Calculated properties

Calculations on PdPt₂Te₆ (P-31m, no. 162) with SevenNet-0 (machine-learned potential) yield a volume per atom of 25.9 Å^3/atom.
With EAM (force field), we obtain for Ni₂PdCo₃ (P4/mmm, no. 123) a volume per atom of 11.8 Å^3/atom.
Calculations on HfCaN₂ (R-3m, no. 166) with r2SCAN yield a volume per atom of 13.0 Å^3/atom.
With SevenNet-0 (machine-learned potential), we obtain for NaCl-type LaAs a volume per atom of 29.5 Å^3/atom. In experiments on it, the volume is 28.72 Å³/atom (diffraction).
Calculations on In₂CuTe₄ (P-42m, no. 111) with r2SCAN yield a volume per atom of 33.2 Å^3/atom.
Calculations on In₂CdGeN₄ (I-42m, no. 121) with MACE-MPA-0+D3(BJ) (machine-learned potential) yield a volume per atom of 14.4 Å^3/atom.
Calculations on AlRhIrTi (Imm2, no. 44) with HSE06 yield a volume per atom of 14.0 Å^3/atom.
With MACE-MPA-0 (machine-learned potential), we obtain for Rb4CuAu3O8 (Cm) a volume per atom of 22.5 Å^3/atom.
Calculations on VZr₃N₄ (Pm-3m, no. 221) with r2SCAN (remark: not the ground state) yield a volume per atom of 11.6 Å^3/atom.
Calculations on ordered Mg₀.₇₅Zn₀.₂₅HfN₂ (C2, no. 5) with SevenNet-0+D3(BJ) (machine-learned potential) yield a volume per atom of 13.9 Å^3/atom.
Calculations on Cr₂FeS₄ (C2/m, no. 12) with r2SCAN yield a volume per atom of 13.6 Å^3/atom. When Cr2FeS4 (Fd-3m) is measured, the volume is 17.85 Å³/atom (diffraction).
With HSE06, we obtain for Cu2HgSiTeS3 (Cm) a volume per atom of 21.5 Å^3/atom.